First-principles data

## PdAuCu4Al6 [I4/mmm]
vdW-DF3-opt2 results
remark: doubtful: it includes the strain energy of another functional's geometry
mixing enthalpy with respect to P4/mmm PdCu2Al3 and P4/mmm AuCu2Al3: 6.766 meV per atom

## MgCu5, (110) surface slab, thickness ≈ 10 Å, indexed as {311} in the underlying cubic cell, Pd substituted for the outermost Cu
HSE06 results
calculated electronic band gap: 0.00 eV

## RuIr3 [C2/m], Ru_{Ir}⁰ (site 3 of 3), 32-atom supercell
r2SCAN results
average outward breathing displacement of the defect's nearest neighbours: -0.009 Å
maximum host-atom displacement: 0.010 Å

## SrLa2 [I4/mmm], (110) slab, 10.6-Å-thick slab
r²SCAN+SOC results
work function φ: 2.61 eV

## YFe2GeP [I4mm]
PBEsol results
softest optical mode frequency at q = 0 (negative if unstable): 167.5 cm^-1

## ordered Cs0.5Li0.5Cl [P4/nmm], Te_{Cl} (6-fold site), 1 out of 16
PBEsol results
total spin moment per cell: 1 μB
maximum local spin moment: 0.489 μB

## In2AlPAs2 [P-3m1], V_{As}⁰, 24-atom cell, μ_i = μ_i(pure element)
optB88-vdW results
remark: doubtful: it includes the strain energy of another functional's geometry
defect formation energy: 0.48 eV

## Ag5Se [P-62m]
PET-OMat-S (machine-learned potential) results
cell volume per atom: 18.5 Å³ per atom

## ZrTiCoGe [Pmc21]
PET-OMat-S (machine-learned potential) results
polycrystalline shear modulus in the Voigt-Reuss-Hill approximation: 59.25 GPa
Hill-averaged Young's modulus: 155.2 GPa
max. Γ phonon freq. (computed cell): 260.0 cm^-1
VRH Poisson's ratio: 0.309
polycrystalline longitudinal sound velocity: 5.606 km s⁻¹
polycrystalline transverse sound velocity: 2.945 km s⁻¹

## Al2BP2As [P3m1], V_{As}⁰, 54-atom cell, μ_i = μ_i(pure element)
MACE-MPA-0 (machine-learned potential) results
defect formation energy: 1.94 eV

## ZrCuGe [Pnma]
r²SCAN+SOC results
remark: doubtful: it includes the strain energy of another functional's geometry
E_f: -0.64 eV atom⁻¹

## Eu3GaO6 [Cmc21]
PBEsol results
maximum local spin moment: 6.045 μB

## ilmenite-type zinc tin trioxide, Be_{Sn}, 1 out of 8
r²SCAN+D3(BJ)-ATM results
calculated maximum gap around the Fermi energy: 2.117 eV
calculated HOMO-LUMO energy gap ΔE_HL: 0.221 eV
experiment: undoped ZnSnO3 (R-3): band gap = 3.7 eV (powder, optical absorption)

## ordered Sc0.5Al0.5N [Cm], V_{Sc}⁰ (site 3 of 3), 36-atom supercell
LDA results
calculated maximum gap around the Fermi energy: 0.633 eV
calculated HOMO-LUMO energy gap ΔE_HL: 0.000 eV

## V3GaO8 [Cm], Ti substituting for V (site 1 of 3), 11.1% Ti
MS-B86bl results
calculated maximum gap around the Fermi energy: 1.044 eV

## Ca2MnPd3As4 [P-4m2], Zr_{Ca}, 1 out of 8
PBEsol+DMFT results
maximum PM-phase persistent d-shell moment: 3.683 μB
largest instantaneous d-electron local moment: 3.807 μB

## BaPbHgO2Br2 [Cm], Cu_{Hg}, 1 out of 4
PBEsol results
total spin moment per cell: 1 μB
maximum local spin moment: 0.469 μB

## PbBi2SnO6 [R-3]
OFR2 results
calculated maximum gap around the Fermi energy: 1.673 eV
calculated HOMO-LUMO energy gap ΔE_HL: 1.673 eV

## CeTeCl, (001) surface slab, around 8 angstroms thick, outermost tellurium swapped out for sulfur
PBEsol results
average DOS within approximately ±0.2 eV of the Fermi level: 2.615 states/eV per atom
DOS spin polarization near E_F: 100 %
maximum local spin moment: 1.007 μB

## Ba3GeO5 [P-43m], Na_{Ba}, 1 out of 12
r2SCAN results
unit-cell edge length a: 5.518 Å
average nearest-neighbor distance at the 6-coordinate dopant site: 2.597 Å
volumetric strain based on volume per atom: -2.798 %

## Pd2AuAl [P4/mmm], Cu substituting for Pd, 1 in 16
r2SCAN results
average DOS within approximately ±0.4 eV of the Fermi level: 0.304 states/eV per atom

## Nb12Ga6BC5 [P-31m]
SevenNet-l3i5 (machine-learned potential) results
polycrystalline shear modulus in the Voigt-Reuss-Hill approximation: 67.01 GPa
Hill-averaged Young's modulus: 177.8 GPa
max. Γ phonon freq. (computed cell): 616.3 cm^-1
mixing enthalpy with respect to P63/mmc Nb2GaC and P63/mmc Nb2GaB: -1.425 meV per atom
VRH Poisson's ratio: 0.327
polycrystalline longitudinal sound velocity: 5.901 km s⁻¹

## AuAl [P-31m], Cd_{Al}, 1 out of 18
HSE06 results
average DOS within approximately ±0.4 eV of the Fermi level: 0.190 states/eV per atom

## Mg3InAlO6 [R3m], V_{Mg}⁰ (site 3 of 3), 33-atom supercell
rev-vdW-DF2+SOC results
total spin moment per cell: 1.996 μB
maximum local spin moment: 0.385 μB
maximum on-site orbital magnetic moment (absolute value): 0.004 μB

## Ba2NH [P-3m1]
PBEsol results
cell volume per atom: 21.9 Å³ per atom
experiment: Ba2NH (R-3m): volume = 23.97 Å³/atom (293 K, diffraction)

## Sn3Si11 [I-4m2]
HSE06 results
calculated maximum gap around the Fermi energy: 0.526 eV
calculated HOMO-LUMO energy gap ΔE_HL: 0.526 eV

## Hf2ZrIrN [Cmcm], (110) slab, 9.3-Å-thick slab
r2SCAN results
surface energy σ: 2.23 J m⁻²

## Zn2PN3 [Cmc21], Se substituting for N (next to 1 P), 1 in 18
r2SCAN results
ΔE_sub: 4.06 eV

## RuPtGa2 [P4/mmm], Ga_{Ru}⁰, 32-atom cell, μ_i = μ_i(pure element)
PBEsol results
defect formation energy: 2.06 eV

## Pd2Zn5, (100) surface slab, around 13 angstroms thick, outermost zinc swapped out for magnesium
GAM results
work function φ: 3.92 eV

## CdB2GeO6 [R-3], Bi_{Cd}, 1 out of 4
r2SCAN results
remark: doubtful
ΔE_sub: 3.34 eV

## In2S3 [R-3c], Bi substituting for S, 1 in 18
SCAN+rVV10 results
remark: doubtful: the moment doesn't fit the electron count, so bands are partly filled on this k-mesh
calculated HOMO-LUMO energy gap ΔE_HL: 0.000 eV